inverse perovskite AlTi3N, -3% uniaxial strain along [110] by PBE -> D_calc 4.394 g/cm3, average nearest-neighbor distance ⟨dNN⟩ 2.209 angstrom, minimum distance from Al to its nearest neighbors 2.831 angstrom, longest Al bond length in the first coordination shell 2.929 angstrom, mean ε_trans 1.127 %
WZrSe8 (No. 89) by PBE -> D_calc 6.388 g/cm3, average nearest-neighbor distance ⟨dNN⟩ 2.589 angstrom, unit-cell edge length a 5.985 angstrom, unit-cell parameter c 6.580 angstrom, avg. NN distance at the Se site (5 neighbors) 2.818 angstrom
CrLuBa3O6 (No. 167) by PBE+U -> cell volume per atom 16.1 Å³ per atom
CuInH2O2 (No. 5), at 8 GPa by PBEsol -> cell volume per atom 9.7 Å³ per atom
Pt3CoGe4 (No. 6), -1.6% biaxial strain in the (010) plane by MACE-MPA-0 (machine-learned potential) -> cell volume per atom 15.7 Å³ per atom
MoTe2, sheet, -0.8% biaxial strain in its plane by PBEsol -> average nearest-neighbor distance ⟨dNN⟩ 2.707 angstrom, vertical distance between the top and bottom atoms 4.121 angstrom, minimum distance from Mo to its nearest neighbors 2.671 angstrom, longest Mo bond length in the first coordination shell 2.843 angstrom
In2Mg2Ba4Si3Ge (No. 42), -1% uniaxial strain along [001] by PBEsol -> cell volume per atom 29.6 Å³ per atom
Al (Fm-3m) by CHGNet 0.3.0 (machine-learned potential) -> polycrystalline longitudinal sound velocity 4.862 km s⁻¹, isotropic aggregate VS 1.867 km s⁻¹, ΘD (elastic) 247.6 K; vs measured: longitudinal speed of sound = 6260 m/s (from measured elastic properties), transverse speed of sound = 3.08 km/s (polycrystal, 293 K), Debye temperature = 420 K (cubic)
ordered AlSe0.125S0.875 (No. 156), at 0.5 GPa by PBE0@PBE -> computed minimum direct energy gap 3.784 eV
W3Ge2Si4 (No. 8) by PBE -> enthalpy of formation -0.17 eV per atom
fluorite-type PbF2, +3% biaxial strain in the (111) plane by BLYP (remark: without LO-TO splitting) -> ω_max(Γ) 240 cm^-1; vs measured: unstrained PbF2 (Fm-3m): highest zone-centre phonon = 257 cm⁻¹ (300 K, Raman scattering)
ordered Ga0.25Al0.75As (No. 38), +1.5% uniaxial strain along [100] by GFN1-xTB (tight binding) -> cell volume per atom 22.4 Å³ per atom
Ge3Sn2Se2Te3 (No. 107), at 2 GPa by r2SCAN -> computed minimum direct energy gap 0.428 eV
Bi2YO4Cl (No. 123) by PBE+U -> me* 0.27 m_0
B2NP (P3m1), +1% uniaxial strain along [0001] by PBEsol -> unit-cell edge length a 2.872 angstrom, unit-cell parameter c 4.901 angstrom, D_calc 3.158 g/cm3, average nearest-neighbor distance ⟨dNN⟩ 1.695 angstrom, minimum distance from P to its nearest neighbors 1.847 angstrom, longest P bond length in the first coordination shell 1.995 angstrom
WNbS3Se (No. 156) by PBE+D3(BJ) -> unit-cell edge length a 3.260 angstrom, unit-cell parameter c 12.13 angstrom, D_calc 6.720 g/cm3, average nearest-neighbor distance ⟨dNN⟩ 2.458 angstrom, minimum distance from Nb to its nearest neighbors 2.457 angstrom, longest Nb bond length in the first coordination shell 2.459 angstrom